Computed values

In experiments on Ga2HgS4 (I-4), a = 5.507, c = 10.23 Å (tetragonal).
Q: What does BLYP give for defect chalcopyrite Ga2HgS4?
A: The a is 5.791 Å and the c is 10.627 Å.

As measured, Cr2HgSe4 (Fd-3m) has an ordered moment of 3 μB (for Cr, 2 K, saturation magnetization per Cr ion).
Q: What does DFT-PBE give for spinel Cr2HgSe4?
A: The spin contribution to the Cr magnetic moment is 2.85 μ_B.

Task: estimate the optB88-vdW result for ZnTmCsTe3 in #63 (remark: 4f levels left out).
Answer: computed VBM–CBM gap 1.34 eV

Task: estimate the PBE0 result for BaMgF4 in Cmc21.
Answer: electronic contribution to the dielectric constant 2.15

When CrK2O4 (Pnma) is measured, the formation enthalpy is -1404 kJ/mol (298 K).
Q: What does BEEF-vdW, with its ensemble's spread give for beta-CrK2O4?
A: The E_f is -2.10 eV/atom.

Task: estimate the DFT-r2SCAN result for NiLa3 in #62.
Answer: cohesive energy 4.28 eV/atom

Experiment gives CdSe (P63mc) a C33 of 83.55 GPa (hexagonal, single crystal, 298 K), a C44 of 13.2 GPa and a C66 of 14.45 GPa (single crystal, 298 K).
Q: What does SCAN give for wurtzite CdSe in #186?
A: The C33 is 81.6 GPa, the C44 is 13.3 GPa and the C66 is 14.3 GPa.

Task: estimate the r2SCANh result for GdSi in #62.
Answer: spin contribution to the Gd magnetic moment 7.24 μ_B